Computed values

Calculations on Pd3CuAg2O6 (P2/m) with LDA yield a cell volume per atom of 12.4 Å³ per atom.
With PBEsol, we obtain for MgCu2-type BaPd2 a cell volume per atom of 20.6 Å³ per atom.
Calculations on Ga4Al3PAs6 (R3m) (-3% uniaxial strain along [0001]) with r2SCAN yield a cell volume per atom of 22.0 Å³ per atom.
Calculations on O2RbSc (P63/mmc) with r2SCAN+D3(BJ)-ATM yield a cell volume per atom of 14.5 Å³ per atom. Measurements on it find a volume of 14.63 Å³/atom (diffraction).